scheelite-type lithium gadolinium tetrafluoride
functional: PBE+D3
Gd spin moment: 6.82 Bohr magnetons

BaGd2CuO5 [Pnma]
functional: RPBE
Gd spin moment: 6.82 Bohr magnetons
Cu spin moment: 0.54 Bohr magnetons

rock-salt gadolinium monoarsenide
functional: BLYP
Gd spin moment: 6.91 Bohr magnetons

InGdBa2Se5 [Cmc21]
functional: rev-vdW-DF2
Gd spin moment: 6.88 Bohr magnetons

B2 RhGd
functional: rev-vdW-DF2
Gd spin moment: 6.95 Bohr magnetons
Rh spin moment: 0.07 Bohr magnetons

GdPt [Pnma]
functional: vdW-DF2
Gd spin moment: 6.92 Bohr magnetons

ScGdS3 [Pnma]
functional: r²SCAN0
Gd spin moment: 7.01 Bohr magnetons

GdIr2 [Fd-3m]
functional: GGA-PBE
Gd spin moment: 6.99 Bohr magnetons

GdScO3 [Pnma]
functional: LDA
Gd spin moment: 6.75 Bohr magnetons

In3Gd [Pm-3m]
functional: r²SCAN+rVV10
Gd spin moment: 7.22 Bohr magnetons

Pd3Gd [Pm-3m]
functional: LDA
Gd spin moment: 6.91 Bohr magnetons

huntite-type gadolinium ferroborate, lattice parameters and atomic positions from r2SCAN+U
functional: r²SCAN with its own U and V
Gd spin moment: 6.90 Bohr magnetons

GdFeO3 [Pnma]
functional: AM05
Gd spin moment: 6.78 Bohr magnetons
Fe spin moment: 2.52 Bohr magnetons

NiGd [Cmcm]
functional: AM05
Gd spin moment: 6.95 Bohr magnetons
Ni spin moment: 0.03 Bohr magnetons
experimental value: ordered moment 0.12 μB (for Ni, roughly, spin and orbital parts together, opposite to the Gd moments, at 25 K, by x-ray magnetic circular dichroism, on a polycrystal)

GdCd4O10B3 [Cm]
functional: r²SCAN+D4
Gd spin moment: 6.84 Bohr magnetons

GdAgGe [P-62m]
functional: r²SCAN
Gd spin moment: 7.10 Bohr magnetons